Formula & Space group & Method & Result & experimental value \\
\hline
Ca$_{3}$SiO$_{5}$ (tricalcium silicate) & I4/mcm & rigid-ion Morse (force field) & volume 12 Å³ per atom & Ca3SiO5 (Cm): volume = 13.36 Å³/atom (diffraction) \\
Mn$_{4}$GaGe$_{3}$ & R3 & MACE-MPA-0 (machine-learned potential) & energy of formation -0.1 eV per atom & - \\